Simulation summary

Task: estimate the DFT-r2SCAN result for a silicon-on-arsenic substitution in hexagonal strontium indium arsenide (SrIn2As2) [P6_3/mmc, no. 194] (1 in 12).
Answer: lattice parameter along the a axis 4.267 Å, unit cell dimension c 18.09 Å, mean distance between the dopant and its 3 nearest neighbours 2.617 Å and volume change per atom -0.158 %

Task: estimate the DFT-PBEsol result for an indium-on-zinc substitution in rhombohedral HgZnSeTe [R3m, no. 160] (1 in 7).
Answer: lattice parameter along the a axis 4.347 Å, unit cell dimension c 21.27 Å, mean distance between the dopant and its 4 nearest neighbours 2.768 Å and volume change per atom 2.606 %

Task: estimate the DFT-r2SCAN result for a zinc-on-lithium substitution in rocksalt LiCl [Fm-3m, no. 225] (1 in 27).
Answer: lattice parameter along the a axis 5.142 Å, mean distance between the dopant and its 6 nearest neighbours 2.698 Å and volume change per atom 1.714 %

Task: estimate the DFT-PBEsol result for a sulfur-on-phosphorus substitution in trigonal In6P3SbAs2 [P31m, no. 157] (1 in 9).
Answer: lattice parameter along the a axis 7.447 Å, unit cell dimension c 6.988 Å, mean distance between the dopant and its 4 nearest neighbours 2.673 Å and volume change per atom 0.735 %

Task: estimate the DFT-PBEsol result for rhombohedral lithium tin tungsten oxide (Li2SnWO6) [R3, no. 146].
Answer: lattice parameter along the a axis 5.139 Å and unit cell dimension c 13.70 Å

Task: estimate the DFT-PBEsol result for a nitrogen-on-oxygen substitution (4-fold site) in tetragonal potassium sodium tantalum oxide (KNaTa2O6) [P4/mmm, no. 123] (1 in 24).
Answer: lattice parameter along the a axis 3.970 Å, unit cell dimension c 7.942 Å, mean distance between the dopant and its 2 nearest neighbours 2.019 Å and volume change per atom 0.415 %

Task: estimate the DFT-PBEsol result for Ge substituting for Ga in InGaO3 [R3c] (1 in 8).
Answer: lattice parameter along the a axis 5.286 Å, unit cell dimension c 13.84 Å, mean distance between the dopant and its 6 nearest neighbours 1.953 Å and volume change per atom 0.921 %

Q: What does DFT-PBEsol give for a tellurium-on-sulfur substitution in chalcopyrite AgAlS2 (1 in 16)?
A: The lattice parameter along the a axis is 5.671 Å, the unit cell dimension c is 10.53 Å, the mean distance between the dopant and its 4 nearest neighbours is 2.642 Å and the volume change per atom is 2.339 %.

Task: estimate the DFT-PBEsol result for a gallium-on-tin substitution in orthorhombic Ag-Cu-Sn compound Ag2CuSn [Pmn2_1, no. 31] (1 in 8).
Answer: lattice parameter along the a axis 4.589 Å, lattice constant b 4.971 Å, unit cell dimension c 5.808 Å, mean distance between the dopant and its 12 nearest neighbours 2.804 Å and volume change per atom -1.311 %

Task: estimate the DFT-PBEsol result for ZrGa3 [I4/mmm].
Answer: lattice parameter along the a axis 3.867 Å and unit cell dimension c 9.045 Å
Experimentally, it has a = 3.971, c = 8.729 Å (diffraction).

Q: What does DFT-PBE give for a chlorine-on-oxygen substitution (site 4 of 4) in orthorhombic GeSi3O8 [Pmmm, no. 47] (12.5% Cl)?
A: The lattice parameter along the a axis is 2.771 Å, the unit cell dimension c is 6.266 Å, the mean distance between the dopant and its 3 nearest neighbours is 2.439 Å and the volume change per atom is 38.79 %.

Q: What does DFT-PBEsol give for a germanium-on-arsenic substitution in orthorhombic InAlAsSb [Pmm2, no. 25] (25% Ge)?
A: The lattice parameter along the a axis is 4.278 Å, the lattice constant b is 4.338 Å, the unit cell dimension c is 6.149 Å, the mean distance between the dopant and its 4 nearest neighbours is 2.544 Å and the volume change per atom is 0.120 %.

Task: estimate the DFT-PBE result for rhombohedral La-Y compound LaY [R3m, no. 160].
Answer: lattice parameter along the a axis 3.688 Å, unit cell dimension c 53.19 Å, volumetric mass density 5.433 g/cm^3, average nearest-neighbor distance 3.601 Å and shortest interatomic contact 3.540 Å

Task: estimate the DFT-PBE result for marcasite-type RuSb2 (under -2.4% of biaxial strain in the (001) plane).
Answer: lattice parameter along the a axis 5.874 Å, lattice constant b 6.581 Å and unit cell dimension c 3.279 Å
In experiments on RuSb2 (Pnnm), a = 5.951, b = 6.674, c = 3.179 Å (diffraction, on the paper's own axes).

Q: What does DFT-PBEsol give for orthorhombic cobalt tungsten phosphide (CoWP) [Pnma, no. 62]?
A: The lattice parameter along the a axis is 5.738 Å, the lattice constant b is 3.711 Å, the unit cell dimension c is 6.684 Å, the volumetric mass density is 12.78 g/cm^3, the average nearest-neighbor distance is 2.236 Å and the shortest interatomic contact is 2.169 Å.

Task: estimate the DFT-PBE result for orthorhombic BiVO4.
Answer: lattice parameter along the a axis 5.077 Å, lattice constant b 12.09 Å and unit cell dimension c 5.390 Å
In the lab, it shows a = 5.052, b = 12.003, c = 5.328 Å (diffraction, on the paper's own axes).